{"compound": "monoclinic thallium gallium diselenide", "space_group": "#15", "system": "at the r2SCAN+rVV10 geometry", "method": "an optimally tuned hybrid with spin-orbit coupling", "theoretical direct gap Eg^dir [eV]": 2.00}
{"compound": "Sr2InNbO6", "space_group": "#14", "method": "HSE06", "electronic dielectric constant": 4.10}
{"compound": "olivine-type Cd2GeO4", "space_group": "Pnma", "method": "r²SCAN", "atomic volume [Å³ per atom]": 13.8, "lab value": "volume = 13.54 Å³/atom (diffraction)"}
{"compound": "β-gallium oxide", "space_group": "#12", "method": "vdW-DF-cx", "lattice parameter a [Å]": 12.299, "b-axis lattice constant [Å]": 3.058, "c-axis length [Å]": 5.832, "interaxial angle β [deg]": 103.77, "lab value": "a = 12.219, b = 3.04, c = 5.805 Å (monoclinic beta, ceramic, powder XRD, on the paper's own axes)"}
{"compound": "beta-cobalt aluminide", "method": "optB88-vdW", "polycrystalline shear modulus G [GPa]": 116, "isotropic Young's modulus [GPa]": 286, "isotropic Poisson's ratio": 0.238, "elastic stiffness constant C11 [GPa]": 303, "elastic stiffness constant C12 [GPa]": 121, "elastic stiffness constant C13 [GPa]": 121, "lab value": "Young's modulus = 294 GPa (B2)"}
{"compound": "spinel CdCr2S4", "space_group": "Fd-3m", "method": "PBE+U", "remark": "of the electrons alone, at long wavelengths", "refr. index": 3.01, "linear birefringence": 0.000, "lab value": "refractive index = 2.84 (polycrystal, at 10000 nm, hot-pressed)"}
{"compound": "o-Fe7C3", "space_group": "#62", "method": "PBE+D3", "elastic stiffness constant C33 [GPa]": 448, "elastic stiffness constant C44 [GPa]": 122, "elastic stiffness constant C66 [GPa]": 68.3}
{"compound": "wurtzite ZnS", "space_group": "P63mc", "system": "on the r2SCAN structure", "method": "LAK", "theoretical direct gap Eg^dir [eV]": 3.26, "lab value": "band gap = 3.91 eV (2H, 2 K, gap at Gamma)"}
{"compound": "wakefieldite (yttrium orthovanadate)", "method": "PBE+D3", "remark": "the highest polar mode's", "νTO(Γ) [cm-1]": 804}
{"compound": "monoclinic cupric oxide", "space_group": "#15", "method": "rVV10", "atomic volume [Å³ per atom]": 11.3, "lab value": "volume = 10.13 Å³/atom (diffraction)"}
{"compound": "LiGaSe2", "space_group": "Pna21", "system": "on the r2SCAN structure", "method": "an optimally tuned hybrid with spin-orbit coupling", "theoretical bandgap [eV]": 3.76, "lab value": "band gap = 3.65 eV (single crystal, 298 K)"}
{"compound": "B1 cesium hydride", "system": "at the r2SCAN+rVV10 geometry", "method": "AFQMC", "remark": "in a supercell of 8 atoms, carried to the infinite crystal by the RPA", "atomic volume [Å³ per atom]": 31.4, "lab value": "volume = 32.40 Å³/atom (diffraction)"}
{"compound": "MgCu2-type CaAl2", "method": "PBEsol", "ΔEf [eV atom⁻¹]": -0.34, "lab value": "formation enthalpy = -100 kJ/mol, or -0.346 eV/atom"}
{"compound": "YAg2", "space_group": "I4/mmm", "method": "revPBE+D3", "atomic volume [Å³ per atom]": 20.4}
{"compound": "forsterite (magnesium orthosilicate)", "system": "geometry: r2SCAN", "method": "PBEsol-1/2", "theoretical bandgap [eV]": 7.57, "lab value": "band gap = 7.8 eV (forsterite)"}
{"compound": "strontianite (strontium carbonate)", "space_group": "#62", "method": "r2SCAN+D4", "ΔEf [eV atom⁻¹]": -2.49, "lab value": "formation enthalpy = -1220.1 kJ/mol (298 K)"}
{"compound": "skutterudite rhodium triantimonide", "method": "PBEsol", "ΔEf [eV atom⁻¹]": -0.40, "lab value": "formation enthalpy = -0.3503 eV/atom (powder, high-temperature direct synthesis calorimetry)"}
{"compound": "Y5Sn3", "space_group": "#193", "method": "BEEF-vdW", "atomic volume [Å³ per atom]": 28.7, "lab value": "volume = 28.03 Å³/atom (diffraction)"}
{"compound": "calcium fluoride phosphate (Ca5(PO4)3F)", "space_group": "#176", "method": "HSEsol", "theoretical direct gap Eg^dir [eV]": 7.54}
{"compound": "akimotoite (magnesium metasilicate)", "space_group": "#148", "method": "rVV10", "theoretical bandgap [eV]": 5.61, "lab value": "MgSiO3 (enstatite, Pbca): band gap = 8.8 eV (300 K, normal-incidence specular reflectance)"}
{"compound": "trirutile magnesium tantalate", "method": "r2SCANh", "electronic dielectric constant": 4.45}
{"compound": "Ba2YInSe5", "space_group": "#36", "method": "HSE06", "lattice parameter a [Å]": 4.272, "b-axis lattice constant [Å]": 18.994, "c-axis length [Å]": 13.422, "lab value": "a = 4.252, b = 18.74, c = 13.271 Å (153 K, diffraction, on the paper's own axes)"}
{"compound": "Fe2P-type Pt2Ge", "space_group": "P-62m", "method": "PBE", "ΔEf [eV atom⁻¹]": -0.35}
{"compound": "PdTe2", "space_group": "P-3m1", "method": "r2SCAN0", "atomic volume [Å³ per atom]": 24.8, "lab value": "volume = 23.90 Å³/atom (113 K, diffraction)"}
{"compound": "ZrIrSn", "space_group": "#190", "method": "HSE06+D3", "ΔEf [eV atom⁻¹]": -1.02}
{"compound": "BiMn2O5", "space_group": "#55", "method": "r2SCAN+rVV10", "elastic stiffness constant C33 [GPa]": 299, "elastic stiffness constant C44 [GPa]": 86.5, "elastic stiffness constant C66 [GPa]": 73.3}
{"compound": "B2 cesium bromide", "method": "r2SCAN+rVV10", "electronic dielectric constant": 2.96, "lab value": "electronic permittivity = 2.78 (square of refractive index)"}
{"compound": "cerium monosilicide (CeSi)", "space_group": "#62", "method": "rVV10", "Ce spin magnetic moment ms [μB]": 0.72}
{"compound": "titanite-type CaSi2O5", "method": "vdW-DF-cx", "theoretical bandgap [eV]": 5.07}
{"compound": "CsTbCdSe3", "space_group": "#63", "method": "HSEsol", "lattice parameter a [Å]": 4.236, "b-axis lattice constant [Å]": 15.891, "c-axis length [Å]": 11.026, "lab value": "a = 4.261, b = 15.832, c = 11.11 Å (153 K, diffraction, on the paper's own axes)"}
{"compound": "lead hafnate (PbHfO3)", "space_group": "#55", "method": "optB88-vdW", "lattice parameter a [Å]": 5.873, "b-axis lattice constant [Å]": 11.779, "c-axis length [Å]": 8.226, "lab value": "a = 5.858, b = 11.722, c = 8.225 Å (diffraction, on the paper's own axes)"}
{"compound": "barium nickel tantalate (Ba3NiTa2O9)", "space_group": "#164", "method": "HSE06", "static dielectric constant": 26.8, "lab value": "static permittivity = 23 (perovskite, ceramic, microwave frequency)"}